First-principles data

1. CuTaF₈ [P2₁2₁2]: r2SCAN+rVV10 volume 12 Å³ per atom
2. Na₃LiCd₂Bi₂O [Immm]: r2SCAN+rVV10 volume 22 Å³ per atom
3. TlYbZnCl₇ [P-1]: r²SCAN volume 27 Å³ per atom
4. Mn₃SiSe₅ [P2₁]: r2SCAN+rVV10 volume 22 Å³ per atom
5. molybdenum sesquisulfide [Fmm2]: rev-vdW-DF2 volume 20 Å³ per atom [experiment: Mo2S3 (P21/m): volume 16.48 Å³/atom (diffraction)]
6. Tl₂MoSe₄ [P31m]: r²SCAN volume 30 Å³ per atom
7. zirconium digermanide [Cmcm]: r²SCAN volume 18 Å³ per atom [experiment: volume 17.78 Å³/atom (diffraction)]
8. BaTa₃Zn₅ [Cmce]: r²SCAN volume 19 Å³ per atom
9. ordered In₀.₅Ga₁.₅S₃ [P1]: r2SCAN+rVV10 volume 22 Å³ per atom
10. KBaRuF₆ [I-4]: r²SCAN volume 16 Å³ per atom
11. L12 PdAu₃ [Pm-3m]: r²SCAN volume 17 Å³ per atom
12. Mn₃Te₄ [Fd-3m]: r²SCAN volume 28 Å³ per atom
13. Ag₃NiNbO₅ [P-1]: r2SCAN+U volume 14 Å³ per atom
14. α-potassium aluminum hydride: r²SCAN volume 15 Å³ per atom [experiment: volume 16.02 Å³/atom (diffraction)]
15. Ag₂Nb₂S₅ [Pnma]: r2SCAN+rVV10 volume 19 Å³ per atom
16. LiNi₃O₄ [I4₁]: r2SCAN+U volume 9 Å³ per atom
17. WMn₂B₂ [Amm2]: r²SCAN volume 10 Å³ per atom
18. AgSbTe₃ [P2₁/m]: r2SCAN+rVV10 volume 29 Å³ per atom
19. CoRuWTe₆ [C2/m]: r2SCAN+rVV10 volume 25 Å³ per atom
20. LaY₂GaO₆ [Pmmm]: r²SCAN volume 15 Å³ per atom
21. germanium diselenide [Pmc2₁]: r2SCAN+rVV10 volume 27 Å³ per atom
22. Cu2HfO5 [Imm2]: r²SCAN volume 13 Å³ per atom
23. Ta₃Mo₃C [P4/nmm]: r²SCAN volume 15 Å³ per atom
24. V3AlBi [R3m]: r2SCAN+rVV10 volume 18 Å³ per atom
25. In2Ge3N4 [P-1]: r²SCAN volume 16 Å³ per atom
26. Ti3Mo [R-3m]: r²SCAN volume 17 Å³ per atom
27. K₅Ti₂F₁₃ [Cm]: r²SCAN volume 17 Å³ per atom
28. Ba₄CaScRuMoO₁₂ [Pmmn]: r2SCAN+U+rVV10 volume 14 Å³ per atom
29. FeAl₂Br₈ [C2/m]: r2SCAN+U+rVV10 volume 30 Å³ per atom
30. Li₂FeF₄ [P2₁/c]: r2SCAN+U volume 10 Å³ per atom
31. Ni₂PdF₆ [P4₂/mnm]: HSE volume 12 Å³ per atom
32. YIn₃O₃ [P-3m1], nonmagnetic calculation: r²SCAN volume 20 Å³ per atom